C11b Cr₂Al (I4/mmm, #139)
functional: r2SCAN meta-GGA
lattice constant a: 2.929 Å
lattice constant c: 8.638 Å
density: 5.869 g/cm³
mean distance to the nearest neighbour: 2.443 Å
shortest distance from Al to its first shell of neighbours: 2.616 Å
longest distance from Al to its first shell of neighbours: 2.929 Å
lab value: a = 3.01 Å (MoSi2 type), density 5.633 g/cm³ (X-ray)

orthorhombic Ta₇Mo (Cmmm, #65)
functional: r2SCAN meta-GGA
lattice constant a: 6.582 Å
lattice constant b: 13.15 Å
lattice constant c: 3.273 Å
density: 15.98 g/cm³
mean distance to the nearest neighbour: 2.816 Å

ReFe2Ni (P4/mmm), at 2.5 GPa
functional: r2SCAN meta-GGA
lattice constant a: 3.555 Å
lattice constant c: 3.722 Å
density: 12.59 g/cm³
mean distance to the nearest neighbour: 2.514 Å

cubic NbNi₅ (F-43m, #216), P = 6 GPa
functional: r2SCAN meta-GGA
lattice constant a: 6.476 Å
density: 9.447 g/cm³
mean distance to the nearest neighbour: 2.414 Å

orthorhombic Mg₂Ir₃Zn₃ (Amm2, #38)
functional: r2SCAN meta-GGA
lattice constant a: 2.866 Å
lattice constant b: 11.84 Å
lattice constant c: 7.007 Å
density: 11.47 g/cm³
mean distance to the nearest neighbour: 2.606 Å

LT-TiPtGe
functional: r2SCAN meta-GGA
lattice constant a: 5.950 Å
density: 9.952 g/cm³
mean distance to the nearest neighbour: 2.576 Å
shortest distance from Pt to its first shell of neighbours: 2.576 Å
longest distance from Pt to its first shell of neighbours: 2.576 Å
lab value: a = 5.935 Å (powder, diffraction)

BiNO2F6 (Cmmm)
functional: HSE06+D3
remark: doubtful: two programs disagree under rVV10
lattice constant a: 6.972 Å

tetragonal Nb₃Te₂ (I4/mmm, #139), biaxially strained by +2% in the (001) plane
functional: r2SCAN+D3(BJ)
lattice constant a: 3.562 Å
lattice constant c: 18.05 Å
density: 7.741 g/cm³
mean distance to the nearest neighbour: 2.905 Å
shortest distance from Te to its first shell of neighbours: 2.897 Å
longest distance from Te to its first shell of neighbours: 2.943 Å

alpha-ditantalum carbide
functional: r2SCAN meta-GGA
lattice constant a: 3.111 Å
lattice constant c: 4.942 Å
density: 14.99 g/cm³
mean distance to the nearest neighbour: 2.189 Å
shortest distance from C to its first shell of neighbours: 2.189 Å
longest distance from C to its first shell of neighbours: 2.189 Å
lab value: a = 3.091 Å (α, hexagonal), density 15.2 g/cm³

MoP (P-6m2), +1.6% uniaxial strain along [1-100]
functional: r2SCAN meta-GGA
lattice constant a: 3.272 Å
lattice constant c: 3.168 Å
density: 7.247 g/cm³
mean distance to the nearest neighbour: 2.455 Å
shortest distance from P to its first shell of neighbours: 2.455 Å
longest distance from P to its first shell of neighbours: 2.465 Å
lab value: unstrained MoP (P-6m2): density 7.271 g/cm³ (X-ray); unstrained MoP (WC type, P-6m2): a = 3.23, c = 3.2 Å

SrPtGe3 (Fmm2)
functional: r2SCAN meta-GGA
lattice constant a: 6.412 Å
lattice constant b: 6.365 Å
lattice constant c: 10.10 Å
density: 8.066 g/cm³
mean distance to the nearest neighbour: 2.660 Å
mean distance from Pt to its 5 nearest neighbours: 2.502 Å

cubic Ni₃SnN (Pm-3m, #221), biaxially strained by -1.5% in the (111) plane
functional: r2SCAN meta-GGA
lattice constant a: 3.859 Å
density: 8.931 g/cm³
mean distance to the nearest neighbour: 2.082 Å
shortest distance from N to its first shell of neighbours: 1.930 Å
longest distance from N to its first shell of neighbours: 1.930 Å
strain normal to the (111) plane: 2.316 %

Sr6ZrO8 (Fm-3m), at 8 GPa
functional: r2SCAN meta-GGA
lattice constant a: 9.918 Å
density: 5.071 g/cm³
mean distance to the nearest neighbour: 2.312 Å
shortest distance from O to its first shell of neighbours: 2.120 Å
longest distance from O to its first shell of neighbours: 2.480 Å
change in volume: -7.045 %

TiCl3 (R-3), at 3 GPa
functional: r2SCAN+D3(BJ)
lattice constant a: 5.836 Å
lattice constant c: 16.68 Å
density: 3.123 g/cm³
mean distance to the nearest neighbour: 2.388 Å
mean distance from the Ti site to its 6 nearest neighbours: 2.389 Å
lab value: TiCl3 (α, R-3) at ambient pressure: a = 6.12, c = 17.5 Å (298 K), density 2.71 g/cm³ (X-ray diffraction)

trigonal CoCu₂Sn₂ (P3m1, #156), P = 16 GPa
functional: r2SCAN meta-GGA
lattice constant a: 4.073 Å
lattice constant c: 5.091 Å
density: 9.616 g/cm³
mean distance to the nearest neighbour: 2.473 Å
mean distance from the Sn site to its 11 nearest neighbours: 2.732 Å

tetragonal Ir₁₀CoNi (I4/mmm, #139)
functional: r2SCAN meta-GGA
lattice constant a: 3.832 Å
lattice constant c: 22.39 Å
density: 20.60 g/cm³
mean distance to the nearest neighbour: 2.654 Å

orthorhombic In₂NP (Pmm2, #25)
functional: r2SCAN meta-GGA
lattice constant a: 3.839 Å
lattice constant b: 11.81 Å
lattice constant c: 5.314 Å
density: 5.678 g/cm³
mean distance to the nearest neighbour: 2.289 Å

rhombohedral GaBiSbInO₆ (R3, #146), P = 2 GPa
functional: r2SCAN meta-GGA
lattice constant a: 5.708 Å
lattice constant c: 14.19 Å
density: 7.606 g/cm³
mean distance to the nearest neighbour: 2.015 Å
mean distance from the Ga site to its 6 nearest neighbours: 2.024 Å

trigonal NaLiTa₂S₄ (P-3m1, #164), biaxially strained by -1% in the (0001) plane
functional: HSE06 hybrid DFT
lattice constant a: 3.319 Å
lattice constant c: 13.63 Å
density: 6.639 g/cm³
mean distance to the nearest neighbour: 2.522 Å
shortest distance from Na to its first shell of neighbours: 2.785 Å
longest distance from Na to its first shell of neighbours: 2.785 Å

BaLaTe2 (R-3m), -1% biaxial strain in the (0001) plane
functional: r2SCAN meta-GGA
lattice constant a: 4.681 Å
lattice constant c: 24.02 Å
density: 5.807 g/cm³
mean distance to the nearest neighbour: 3.319 Å
shortest distance from La to its first shell of neighbours: 3.272 Å
longest distance from La to its first shell of neighbours: 3.272 Å

rhombohedral La₆MoO₁₂ (R-3, #148), P = 4 GPa
functional: r2SCAN meta-GGA
lattice constant a: 10.20 Å
lattice constant c: 9.840 Å
density: 6.304 g/cm³
mean distance to the nearest neighbour: 2.174 Å
shortest distance from Mo to its first shell of neighbours: 1.939 Å
longest distance from Mo to its first shell of neighbours: 1.939 Å

CaNiGe (P4/nmm)
functional: r2SCAN meta-GGA
lattice constant a: 4.167 Å
lattice constant c: 6.595 Å
density: 4.971 g/cm³
mean distance to the nearest neighbour: 2.594 Å
lab value: a = 4.193, c = 6.626 Å (X-ray diffraction)

orthorhombic AlPS₄ (aluminium thiophosphate) (I222, #23)
functional: r2SCAN+D3(BJ)
lattice constant a: 5.615 Å
lattice constant b: 5.633 Å
lattice constant c: 9.177 Å
density: 2.130 g/cm³
mean distance to the nearest neighbour: 2.083 Å

orthorhombic La₂CuSi (Amm2, #38)
functional: r2SCAN meta-GGA
lattice constant a: 4.234 Å
lattice constant b: 4.411 Å
lattice constant c: 10.91 Å
density: 6.021 g/cm³
mean distance to the nearest neighbour: 2.800 Å

Ag3Te2 (P4mm)
functional: r2SCAN meta-GGA
lattice constant a: 4.345 Å
lattice constant c: 6.646 Å
density: 7.660 g/cm³
mean distance to the nearest neighbour: 2.847 Å

rhombohedral CaLa₂ZrO₆ (R3, #146)
functional: r2SCAN meta-GGA
lattice constant a: 5.932 Å
lattice constant c: 14.76 Å
density: 5.594 g/cm³
mean distance to the nearest neighbour: 2.181 Å

wurtzite boron nitride
functional: r2SCAN meta-GGA
lattice constant a: 2.547 Å
lattice constant c: 4.212 Å
density: 3.485 g/cm³
mean distance to the nearest neighbour: 1.562 Å
shortest distance from B to its first shell of neighbours: 1.562 Å
longest distance from B to its first shell of neighbours: 1.578 Å
lab value: a = 2.55, c = 4.215 Å (wurtzite (B4), X-ray powder diffraction), density 3.48 g/cm³ (wurtzite, 300 K)

alpha-GeTe (R3m), -1% uniaxial strain along [1-100]
functional: HSE06 hybrid DFT
lattice constant a: 4.150 Å
lattice constant c: 10.99 Å
density: 6.048 g/cm³
mean distance to the nearest neighbour: 2.797 Å
shortest distance from Te to its first shell of neighbours: 2.797 Å
longest distance from Te to its first shell of neighbours: 3.271 Å
lab value: unstrained GeTe (R3m): density 6.14 g/cm³; unstrained GeTe (rhombohedral, R3m): a = 4.17, c = 10.66 Å

tetragonal ordered Mg₀.₅Zn₀.₅Te (P-4m2, #115)
functional: r2SCAN meta-GGA
lattice constant a: 4.431 Å
lattice constant c: 6.336 Å
density: 4.604 g/cm³
mean distance to the nearest neighbour: 2.698 Å
shortest distance from Te to its first shell of neighbours: 2.671 Å
longest distance from Te to its first shell of neighbours: 2.778 Å

tetragonal Ag₂AlBS₄ (I-4, #82), biaxially strained by -1.5% in the (001) plane
functional: r2SCAN meta-GGA
lattice constant a: 5.506 Å
lattice constant c: 9.751 Å
density: 4.289 g/cm³
mean distance to the nearest neighbour: 2.129 Å
shortest distance from Al to its first shell of neighbours: 2.261 Å
longest distance from Al to its first shell of neighbours: 2.261 Å

tetragonal ZnHfN₂ (I-42d, #122)
functional: r2SCAN meta-GGA
lattice constant a: 4.701 Å
lattice constant c: 9.727 Å
density: 8.400 g/cm³
mean distance to the nearest neighbour: 2.055 Å

layered lithium cobaltate
functional: r2SCAN meta-GGA
lattice constant a: 2.809 Å
lattice constant c: 13.94 Å
density: 5.117 g/cm³
mean distance to the nearest neighbour: 1.956 Å
shortest distance from Co to its first shell of neighbours: 1.914 Å
longest distance from Co to its first shell of neighbours: 1.914 Å
lab value: a = 2.813, c = 14.042 Å (layered R-3m, polycrystal, powder XRD Rietveld), density 5.05 g/cm³ (layered rhombohedral)